| Formula | Space group | Case | Theory | Remark | Result | measured |
|---|---|---|---|---|---|---|
| Al₅Mn | P2₁/m, #11 | tin substitutional on aluminum (site 4 of 4), 1 out of 30 | MACE-MPA-0 (machine-learned potential) | - | substitution energy E_sub 0.64 eV | - |
| SrScPt2Ga2 | P-3m1 | - | r2SCAN+SOC | doubtful: it includes the strain energy of another functional's geometry | formation energy from the elements -1.04 eV atom⁻¹ | - |
| Br₄HgPb₂ | C2/m, #12 | neutral bromine-on-mercury antisite, supercell size: 35 atoms, reference: pure elements | GGA-PBEsol | - | E_f -0.02 eV | - |
| C14 Co₂Ta | P6₃/mmc, #194 | manganese substitutional on cobalt (site 1 of 2), 1 out of 24 | PBEsol+DMFT | - | maximum long-time d-shell magnetic moment in the paramagnetic phase 1.425 μB; largest instantaneous d-shell magnetic moment 2.438 μB | - |
| CdHg₄Mg₂Te₇ | Cm, #8 | neutral mercury vacancy (site 1 of 4), supercell size: 42 atoms, reference: pure elements | HSE | doubtful: it includes the strain energy of another functional's geometry | E_f 2.53 eV | - |
| Ag5Al2 | I4/mmm | (110) surface, 6.5 Å film | HSE | - | calculated band gap 0.00 eV | - |
| Mn3Re3Cd2Ge4 | Cmmm | - | HISS | - | magnetic moment 0.94 Bohr magnetons per atom | - |
| CaMg₅Pt₆ | Cmmm, #65 | - | PET-MAD-S 1.6 (machine-learned potential) | - | softest optical mode frequency at q = 0 (negative if unstable) 68.71 cm^-1 | - |
| (101̄1)-oriented AgBi₆In₁₂ surface | R3̄, #148 | film thickness 16.2 Å | r²SCAN | doubtful: it includes the strain energy of another functional's geometry | surface energy σ 0.23 J m⁻² | - |
| Te₆Zr₅ | P3̄m1, #164 | - | HSE | - | density of electronic states g(E) within roughly 0.4 eV on either side of the Fermi level 0.435 states/eV per atom | - |
| La₂NiPdZn | Cm, #8 | - | r²SCAN | - | transverse sound velocity v_t of the polycrystalline aggregate 1.617 km/s; elastic Debye temperature θ_D 194.8 K | - |
| Nb₂SnTi | P4₂/mmc, #131 | zirconium substitutional on niobium, 1 out of 16 | PET-OMAD-S (machine-learned potential) | - | substitution energy E_sub -0.15 eV | - |
| (112̄0)-oriented AsHgP surface | R3m, #160 | film thickness 7.0 Å | optB88-vdW | - | CBM depth below vacuum 4.72 eV | - |
| Y6GaSn2 | P-62m | (10-10) surface, 7.1 Å film | SevenNet-l3i5 (machine-learned potential) | - | surface energy σ 0.76 J m⁻² | - |
| La₄O₁₂Ti₃ | R3̄, #148 | - | HISS | - | calculated width of the largest electronic gap close to E_F 5.420 eV; calculated energy of the lowest unoccupied state relative to the highest occupied state 5.420 eV | optical gap = 3.9 eV (at an unstated temperature, from a diffuse-reflectance Tauc plot, on a powder) |
| IrV₃Zr₂ | P6₃/mmc, #194 | - | TM | - | density of electronic states g(E) within roughly 0.4 eV on either side of the Fermi level 1.031 states/eV per atom | - |